Experiment gives CdO (Fm-3m) a volume of 12.94 Å³/atom (diffraction). When cadmium(II) oxide (CdO) in #225 is calculated with vdW-DF-cx, the atomic volume is 13.1 Å^3/atom.
Measurements on unstrained ZrTiO4 (alloy, Pbcn) find a band gap of 3.65 eV (diffuse reflectance at room temperature). We ran DFT-PBEsol on zirconium titanate (ZrTiO4) in #12 (-0.75% biaxial strain in the (010) plane) and found that its theoretical bandgap is 3.36 eV.
We ran DFT (r2SCAN) on Ta3Nb3V2N8 in #156 (-1% uniaxial strain along [11-20]) and found that its atomic volume is 10.3 Å^3/atom.
When Au4NF in #215 is calculated with PW91, the wavenumber of the lowest-lying optical phonon at the Brillouin zone centre (negative if imaginary) is 20.23 cm^-1.
When berlinite (aluminum orthophosphate) in #154 is calculated with DFT-PBEsol (remark: doubtful), the hole effective mass (harmonic mean over directions) is 3.782 mₑ.
We ran GLLB-SC on tetragonal lead titanium oxide and found that its hole effective mass (harmonic mean over directions) is 0.575 mₑ.
When LaCoO3 (phase not stated) is measured, the saturation moment per atom is 0.14 μB (film, 10 K, epitaxially strained on LSAT(111)). We ran HSE03 on cubic perovskite lanthanum cobalt oxide (remark: doubtful) and found that its net magnetization is 0.00 μB/atom.
When hexagonal close-packed titanium is calculated with DFT-PBEsol, the wavenumber of the lowest-lying optical phonon at the Brillouin zone centre (negative if imaginary) is 128.1 cm^-1.
We ran DFT-PBEsol on Sr2Cu2SiGe in Pmm2 (+1% biaxial strain in the (001) plane) and found that its cell length a is 4.152 Å, its length of lattice vector b is 4.653 Å, its c lattice constant is 7.052 Å, its density ρ is 4.913 g cm⁻³, its average nearest-neighbor distance is 2.658 Å and its minimum distance from Sr to its nearest neighbors is 3.256 Å.
We ran WC on PbSiS3 in R3c (-1% uniaxial strain along [0001]) and found that its atomic volume is 26.5 Å^3/atom.
We ran DFT-PBEsol on ZnPbO2 in #99 (at 3 GPa) and found that its atomic volume is 14.8 Å^3/atom.
When Sr3SiS in P3m1 (at 2 GPa) is calculated with DFT-PBEsol, the cell length a is 4.752 Å, the c lattice constant is 7.673 Å, the density ρ is 3.575 g cm⁻³ and the average nearest-neighbor distance is 3.003 Å.
Experimentally, NiSe (P63/mmc) at ambient pressure has a volume of 15.51 Å³/atom (diffraction). When hexagonal NiSe in P63/mmc (at 3 GPa) is calculated with DFT-PBEsol, the atomic volume is 14.4 Å^3/atom.
When Ga3AlO6 in R3 (-1% biaxial strain in the (0001) plane) is calculated with DFT-PBE, the CBM effective mass is 0.27 mₑ.
In the lab, unstrained CuTaN2 (R-3m) shows a = 3.136, c = 17.438 Å (293 K, diffraction). When delafossite copper tantalum nitride in #166 (-1.6% biaxial strain in the (10-10) plane) is calculated with DFT (r2SCAN), the cell length a is 3.153 Å, the c lattice constant is 17.16 Å, the density ρ is 9.312 g cm⁻³, the average nearest-neighbor distance is 1.885 Å, the minimum distance from Ta to its nearest neighbors is 2.080 Å and the maximum first-shell Ta–neighbour separation r_max is 2.098 Å.
When TiNiAl2 in #26 (on the lattice of TiPtAl2) is calculated with vdW-DF-C09, the theoretical bandgap is 0.00 eV.